Computed values

tetragonal MoCo2Al (P4/mmm) was studied in r2SCAN, where its lattice constant a equals 2.698 Å, its unit-cell parameter c equals 6.563 Å, its volumetric mass density equals 8.371 g/cm3, its average nearest-neighbor distance equals 2.474 Å and its shortest interatomic distance equals 2.430 Å.
Zr substituting for Ti (site 2 of 2) in Ti4TaV3C4 (R3m) (1 in 8) was studied in r2SCAN, where its lattice constant a equals 6.012 Å, its unit-cell parameter c equals 14.54 Å, its average distance from the impurity site to the 3 nearest atoms equals 2.238 Å and its relative change in mean atomic volume equals 2.087 %.
Within r2SCAN, cubic Laves phase HfCo2 is found to have a lattice constant a of 6.879 Å. When it is measured, a = 6.898 Å (diffraction).
Within r2SCAN, tetragonal HfNb2N (P4/nmm) is found to have a lattice constant a of 3.276 Å, a unit-cell parameter c of 11.24 Å, a volumetric mass density of 10.41 g/cm3, an average nearest-neighbor distance of 2.329 Å and a shortest interatomic distance of 2.171 Å.
A Mo-on-Sc substitution (site 3 of 3) in triclinic Sc5O2 (P-1) (site fraction 1/20) was studied in r2SCAN, where its lattice constant a equals 5.480 Å, its b lattice parameter equals 6.113 Å, its unit-cell parameter c equals 7.590 Å, its average distance from the impurity site to the 3 nearest atoms equals 2.267 Å and its relative change in mean atomic volume equals -1.715 %.
A Pt-on-Ni substitution in monoclinic NiWO4 (P2/c) (site fraction 1/4) was studied in PBEsol, where its lattice constant a equals 4.553 Å, its b lattice parameter equals 5.636 Å, its unit-cell parameter c equals 4.968 Å, its average distance from the impurity site to the 6 nearest atoms equals 2.046 Å and its relative change in mean atomic volume equals 1.920 %.
A Ge-on-Nb substitution in delta′-NbN (site fraction 1/18) was studied in r2SCAN, where its lattice constant a equals 2.976 Å, its unit-cell parameter c equals 5.595 Å, its average distance from the impurity site to the 6 nearest atoms equals 2.348 Å and its relative change in mean atomic volume equals 0.685 %.
Within r2SCAN, monoclinic WO3 (P21/c) is found to have a lattice constant a of 7.481 Å, a b lattice parameter of 7.440 Å, a unit-cell parameter c of 10.63 Å and a conventional unit cell angle β of 133.8 degrees. Measurements on it find a = 7.297, b = 7.528, c = 7.68 Å (monoclinic, powder, P21/n setting, XRD Rietveld refinement, on the paper's own axes).
rhombohedral EuAl3B4O12 (R32) was studied in PBEsol, where its lattice constant a equals 9.326 Å and its unit-cell parameter c equals 7.274 Å. When it is measured, a = 9.319, c = 7.273 Å (huntite).
hexagonal Hf3PdCu2Zn3 (P-62m) was studied in PBEsol (remark: doubtful: the k-mesh, or the interpolation on it, may be too coarse), where its lattice constant a equals 7.175 Å and its unit-cell parameter c equals 3.166 Å.
A N-on-S substitution in tetragonal Pb2SSe (P4mm) (site fraction 1/8) was studied in PBEsol, where its lattice constant a equals 4.230 Å, its unit-cell parameter c equals 5.979 Å, its average distance from the impurity site to the 6 nearest atoms equals 2.788 Å and its relative change in mean atomic volume equals -1.775 %.
A Cu-on-Ni substitution (site 4 of 5) in tetragonal MoNi14Ge (P4/mmm) (site fraction 1/28) was studied in PBEsol, where its lattice constant a equals 5.000 Å, its unit-cell parameter c equals 6.927 Å, its average distance from the impurity site to the 12 nearest atoms equals 2.502 Å and its relative change in mean atomic volume equals 0.332 %.